Task: estimate the LDA result for phosphorus trioxide (P2O3) (R3m, No. 160).
Answer: calculated minimum direct band gap 4.117 eV

Task: estimate the r2SCAN result for Pb2HgSSe2 (Cmc21, No. 36).
Answer: CBM effective mass 0.23 m0

Task: estimate the PBEsol+DMFT result for Co2Ni2Cu3 (Imm2, No. 44) (-1.5% strain along [001], no Poisson relaxation).
Answer: calculated electronic band gap 0.00 eV

Q: What does PBEsol give for Ti4IrRh3As4 (P-43m)?
A: The formation enthalpy is -0.89 eV atom⁻¹.

Q: What does SevenNet-0 (machine-learned potential) give for Mo2GeSe6 (C2/m, No. 12) (remark: doubtful: it includes the strain energy of another functional's geometry)?
A: The formation enthalpy is -0.51 eV atom⁻¹.

Q: What does r2SCAN give for Be2SnGePAs3 (P1, No. 1)?
A: The CBM effective mass is 0.33 m0.

Q: What does SevenNet-0 (machine-learned potential) give for RuCo2NiAl4 (P4/mmm, No. 123) (+2.4% (100) biaxial strain, out-of-plane dimension fixed)?
A: The energy relative to the unstrained structure is 16.10 meV/atom and the average in-plane normal stress (+ tensile, − compressive) is 8.174 GPa.

Experimentally, C6H8O5 (P2/c) at ambient pressure has a volume of 8.54 Å³/atom (203 K, diffraction).
Task: estimate the HSE06+D3 result for C6H8O5 (P2/c, No. 13) (pressure: 4 GPa).
Answer: volume 7.2 Å^3/atom

Q: What does revTPSS give for NbWCo4 (F-43m, No. 216) (remark: doubtful: it includes the strain energy of another functional's geometry)?
A: The formation enthalpy is -0.01 eV atom⁻¹.

Task: estimate the DD-RSH-CAM result for CsKTeF6 (P312, No. 149) (+2.4% [0001]/[11-20] shear strain).
Answer: calculated minimum direct band gap 8.493 eV and median photon energy of the optical transitions 15.88 eV

Task: estimate the r2SCAN result for SrLaGaO4 (I4mm) (on the lattice of SrLaAlO4).
Answer: average nearest-neighbor distance 2.089 angstrom and average Ga-site bond length (6 nearest neighbors) 1.958 angstrom

Q: What does r2SCAN give for FeRhCu2 (P4/mmm, No. 123)?
A: The net magnetic moment μ is 1.04 μB per atom.

Task: estimate the HSE06 result for NaSnSb (P63mc, No. 186).
Answer: calculated electronic band gap 0.16 eV

Task: estimate the PBEsol result for PdAgSb4 (P4/mmm).
Answer: volume 24.6 Å^3/atom

Task: estimate the PET-MAD-S 1.6 (machine-learned potential) result for Al7N5P2 (I-4m2, No. 119).
Answer: volume 12.8 Å^3/atom

Q: What does MACE-MPA-0 (machine-learned potential) give for AlB2N2P (P3m1) (at 4 GPa)?
A: The volume is 9.5 Å^3/atom.